Formula, Space group, Case, Functional, Remark, Result, lab value
Sn2Si6CGe7, P3m1, -, PBEsol, -, average volume per atom 21.4 Å3/atom, -
W2MoSi6, C222, under uniaxial strain of -0.5% in the [001] direction, PBEsol, -, elastic strain energy 0.398 meV per atom; uniaxial normal stress (compression negative) -1.861 GPa, -
Ge3Si3N8, Pm, -, PBE, -, length of lattice vector a 7.871 angstrom; b 3.016 angstrom; c lattice constant 7.901 angstrom; ρ 4.222 g cm⁻³; average nearest-neighbor distance ⟨d_NN⟩ 1.772 angstrom; lattice parameter β (conventional cell) 119.7 °, -
ordered Sn0.5Si0.5C, P3m1, -, PBE, -, average volume per atom 13.4 Å3/atom, -
Mn2AuIn, P4/mmm, "biaxial ε_∥ = -2%, (110) plane", MACE-MPA-0 (machine-learned potential), -, elastic strain energy 8.291 meV per atom; direction-averaged in-plane stress σ_ip (positive for tension) -4.132 GPa, -
cubic perovskite strontium zirconium trioxide, -, -, HSEsol, -, "calculated direct gap E_g,dir 5.215 eV", -
LuInGa2O6, Cm, -, PBE, -, electron effective mass 0.25 m0, -
Pb2SSe, Fd-3m, -, LDA, -, direction-averaged hole mass m_h (harmonic mean) 0.124 m0, -
α-BIBO, -, "biaxial ε_∥ = +1.5%, (100) plane", PBE, doubtful, b 5.660 angstrom, "BiB3O6 (monoclinic, C2): a = 7.116, b = 4.993, c = 6.508 Å (crystal structure from earlier work, on the paper's own axes)"
ordered Zr0.25Ti0.75O2, P2/m, -, PBE, doubtful, electron effective mass 0.88 m0, -
AlBP2, P-4m2, -, RPBE+D3, doubtful, "orientationally averaged electronic relative permittivity ε_r,∞ 9.743", -
Sc3InAlN5, I4mm, "biaxial ε_∥ = +1%, (110) plane", PBE, -, electron effective mass 0.25 m0, -
TaW, Cmmm, "-4.5% strain along the [010] axis, no transverse cell relaxation", r²SCAN, -, calculated bandgap 0.00 eV, -
MnFeAs, P-62m, "biaxial ε_∥ = +1.5%, (10-10) plane", PBE, -, maximum site-projected spin moment 3.112 μB; elastic strain energy 4.467 meV per atom; direction-averaged in-plane stress σ_ip (positive for tension) 3.507 GPa, "unstrained MnFeAs (Cu2Sb type, P4/nmm): ordered moment 3.6 μB (for Mn, M(II) site, mainly Mn)"
PbSiGe2, P2, on the lattice of SnSiGe2, LDA, -, average nearest-neighbor distance ⟨d_NN⟩ 2.589 angstrom; mean Pb-site bond distance (CN = 6) 2.864 angstrom, -
Ba2MgCr3O9, Fmm2, -, PBE+U, -, length of lattice vector a 7.878 angstrom; b 23.45 angstrom; c lattice constant 7.699 angstrom, -